Calculated properties

CsK2Br3 (I4/mmm) by hybrid DFT (HSE06) => shear modulus (VRH average) 6.48 GPa, aggregate Young's modulus Y (VRH) 16.58 GPa, c11 20.52 GPa, c12 12.27 GPa, c13 4.61 GPa, c33 28.35 GPa
HfZrGe2 (R-3m) by vdW-DF3-opt1 => average DOS within approximately ±0.4 eV of the Fermi level 0.271 states/eV per atom
UPd2Si2 (Fmmm) by DFT (LDA) => average DOS within approximately ±0.4 eV of the Fermi level 1.561 states/eV per atom, largest local magnetic moment (spin contribution) 1.796 μB; vs measured: UPd2Si2 (I4/mmm): ordered moment 1.96 μB (powder, for U, 4.2 K, neutron diffraction)
BaYPt2P2 (P-3m1) by hybrid DFT (HSE06) => average DOS within approximately ±0.2 eV of the Fermi level 0.166 states/eV per atom
Hf2NiCu3Al2 (P3m1), (11-20) facet, d_slab = 6.2 Å by hybrid DFT (HSE06) => average DOS within approximately ±0.2 eV of the Fermi level 0.499 states/eV per atom
Ru2Rh3CoAl6 (I4/mmm) by r2SCAN+rVV10 (remark: doubtful) => average DOS within approximately ±0.4 eV of the Fermi level 0.257 states/eV per atom
In2GaAs2Sb (P-3m1), (10-10) facet, d_slab = 6.8 Å by v2-sregTM (remark: doubtful) => average DOS within approximately ±0.2 eV of the Fermi level 0.408 states/eV per atom
NbPd3Zn2 (P4/mmm) by hybrid DFT (HSE06) => average DOS within approximately ±0.2 eV of the Fermi level 0.302 states/eV per atom
TlHgInCl6 (P312) by HSE06+SOC => calculated max. energy gap near E_F 3.654 eV, calculated HOMO-LUMO energy gap ΔE_HL 3.654 eV
BaZnO2 (Pnma), (100) surface, 11.9 Å film by DFT (r2SCAN) => E_vac − E_VBM 3.07 eV
Zr2TiN (Immm), (010) facet, d_slab = 4.1 Å by r2SCAN+SOC => WF 3.16 eV
NbW2Mo4 (Fmmm) by hybrid DFT (HSE06) => calculated bandgap 0.00 eV
ScTiCu4Ga2 (P4/mmm) by DFT-PBEsol => magnetic moment 0.07 Bohr magnetons per atom
MnFeAs (P-62m), (10-10) surface, 5.4 Å film by HISS (remark: doubtful: it includes the strain energy of another functional's geometry) => surface energy σ 0.46 J/m^2
Co2Ge (P4/nmm), Al substituting for Ge, 1 in 8 by hybrid DFT (HSE06) (remark: doubtful) => substitutional energy 0.14 eV
NiAu4 (I4/m) by r2SCAN-L => calculated bandgap 0.00 eV